DFT results

Calculations on neutral nitrogen at an interstitial site (N_i) in iridium oxide (IrO2) (P42/mnm, tetragonal) (24-atom host supercell) with RPBE yield a density of states within about 0.4 eV of the Fermi level of 0.441 states/eV per atom.
With rVV10, we obtain for a neutral selenium-on-tellurium antisite (Se_Te) (site 1 of 3) in W4Se5Te3 (P1, triclinic) (24-atom simulation cell, with respect to the elemental phases) a formation energy of -0.74 eV.
Calculations on NaNCO (Cm, monoclinic) with r2SCAN meta-GGA yield a volume of 13.6 Å³/atom.
Measurements on Sb2Se3 (Pnma) find an electron affinity of 4.15 eV. With rev-vdW-DF2, we obtain for a sheet of orthorhombic antimony triselenide (2 layers thick) an electron affinity of 4.48 eV.
Calculations on GeBiSbSe4 (R3m, rhombohedral) with HSE06 hybrid DFT (remark: doubtful: the step to a band edge, which was taken from another method's bands, may not hold here) yield a computed smallest direct gap of 0.297 eV.
Calculations on RuCoIrNiSi8 (P2/m) with r2SCAN meta-GGA yield a density of states within about 0.4 eV of the Fermi level of 0.325 states/eV per atom.
With DFT (PBEsol), we obtain for a (10-10) film of PdTe2 (about 10 Å thick, with S for the outermost Te) a work function of 5.49 eV.
With r2SCAN meta-GGA, we obtain for the (100) facet of ZnCd2S2Se (I-4m2, tetragonal) (film 6.1 angstroms in thickness) an electron affinity of 3.89 eV.
With DFT (PBE), we obtain for AuAg (P-6m2) (remark: doubtful) a density of states within about 0.2 eV of the Fermi level of 0.289 states/eV per atom.
Calculations on a neutral silicon-on-bismuth antisite (Si_Bi) in eulytine (bismuth orthosilicate) (38-atom host supercell) with DFT (PBEsol) yield a net spin moment of the cell of 0.999 μB and a largest spin moment on one atom of 0.324 μB.
With r2SCAN meta-GGA, we obtain for the (11-20) facet of Ge4Si3C (P3m1, trigonal) (film 9.4 angstroms in thickness) a mean distance to the nearest neighbour of 2.201 Å, a distance between the film's outermost nuclei of 8.611 Å and a shortest distance between two atoms of 1.822 Å.
Calculations on the (110) facet of In2TeSe (P4/mmm, tetragonal) (film 9.2 angstroms in thickness) with DFT (PBE) yield a density of states within about 0.2 eV of the Fermi level of 0.433 states/eV per atom.
As measured, Fe0.333Co0.333Ni0.333 (alloy, Fm-3m) has a saturation moment per atom of 1.702 μB (5 K, SQUID magnetometry). With revPBE, we obtain for NiCoFe (I4mm, tetragonal) a magnetic moment of 1.63 μB/atom.
Measurements on Ga2La (P6/mmm) find a formation enthalpy of -207 kJ/mol (298.15 K, liquid gallium solution calorimetry). Calculations on Ga2La (Imma, orthorhombic) with DFT (PBEsol) yield a formation energy of -0.67 eV/atom.
Calculations on Si2GeO6 (C222, orthorhombic) with DFT (PBE) yield a volume of 14.9 Å³/atom.
Calculations on neutral copper at an interstitial site (Cu_i) in hafnium(IV) nitride (Hf3N4) (I-43d, cubic) (28-atom cell, N-rich growth conditions) with r2SCAN meta-GGA yield a formation energy of 2.65 eV.